Calculated properties

| Formula | Space group | System | experiment | Functional | Remark | Result |
|---|---|---|---|---|---|---|
| h-HoMnO₃ | - | - | - | r2SCAN+D4 | - | C33 351 GPa; C44 104 GPa; C66 59.4 GPa |
| monoclinic RbPb₂Cl₅ | P2₁/c | r2SCAN+rVV10 optimized structure | band gap 4.83 eV (monoclinic) | r2SCAN0 | - | calculated E_g (direct) 5.72 eV |
| cubic Bi₁₂SiO₂₀ | I23 | - | C44 24.7 GPa (cubic, single crystal, 298 K) | revPBE | - | C33 81.7 GPa; C44 7.9 GPa; C66 7.9 GPa |
| tetragonal Fe₂As | P4/nmm | - | a = 3.63, c = 5.97 Å (Cu2Sb type) | rev-vdW-DF2 | - | unit cell dimension a 3.597 angstrom; lattice parameter c 5.816 angstrom |
| theta-Fe₃C | - | - | saturation moment per atom 1.2 μB (cementite, 291 K, average per Fe atom at 18 C) | r2SCAN+D4 | - | magnetization M 1.73 μB per atom |
| fct FePt | - | - | ordered moment 2.8 μB (for Fe, by neutron diffraction, on a bulk sample) | BEEF-vdW | - | local spin moment on Fe 3.07 μB; local spin moment on Pt 0.41 μB |
| rhodochrosite (MnCO₃) | - | - | a = 4.768, c = 15.635 Å (rhodochrosite, single crystal, X-ray diffraction) | rVV10 | - | unit cell dimension a 4.803 angstrom; lattice parameter c 15.565 angstrom |
| beta-SeCl₄ | - | - | - | PBE | it relaxed far from the starting structure | unit cell dimension a 18.062 angstrom; b-axis lattice constant 10.175 angstrom; lattice parameter c 17.184 angstrom; lattice angle β 112.98 ° |
| InCl3 | C2/m | - | formation enthalpy -128.4 kcal/mol (298 K) | r2SCAN | - | ΔH_f -1.40 eV per atom |
| ZnSO4·7H2O | P212121 | - | - | revTPSS | - | compression modulus 24 GPa |
| chalcopyrite AgFeSe₂ | - | - | - | BEEF-vdW | - | unit cell dimension a 6.013 angstrom; lattice parameter c 11.107 angstrom |
| zircon-type YAsO₄ | - | - | - | PBE0 | - | ΔH_f -2.52 eV per atom |